Task: estimate the r2SCAN+U result for BaSrVO4 (P4/nmm).
Answer: volume 14 Å^3/atom

Q: What does DFT (PBE) give for LaCoNi3B4 (P-1)?
A: The volume is 11 Å^3/atom.

Q: What does r2SCAN meta-GGA give for Ti2TaVC4 (I4/mmm)?
A: The volume is 10 Å^3/atom.

Q: What does r2SCAN+rVV10 give for ordered Cs0.6Li0.4Cl (P-4m2)?
A: The volume is 28 Å^3/atom.

Q: What does r2SCAN+U give for Fe2OF4 (C2/m)?
A: The volume is 13 Å^3/atom.

Task: estimate the DFT-LDA result for BiO2 (C2/c).
Answer: volume 14 Å^3/atom
Experimentally, it has a volume of 13.98 Å³/atom (diffraction).

Task: estimate the r2SCAN meta-GGA result for Ni2ZnB (P2_1/m).
Answer: volume 10 Å^3/atom

Q: What does r2SCAN meta-GGA give for ScZr8In (P2_1/m)?
A: The volume is 23 Å^3/atom.

Task: estimate the HSEsol result for CsTlAu2Br6 (I-4m2).
Answer: volume 33 Å^3/atom

Task: estimate the DFT (PBE) result for Hf4In3 (P6/mmm).
Answer: volume 22 Å^3/atom

Q: What does r2SCAN+U give for BiVO3 (P2_1/c)?
A: The volume is 12 Å^3/atom.

Q: What does r2SCAN+U give for RbCrCl3 (I4/mcm)?
A: The volume is 25 Å^3/atom.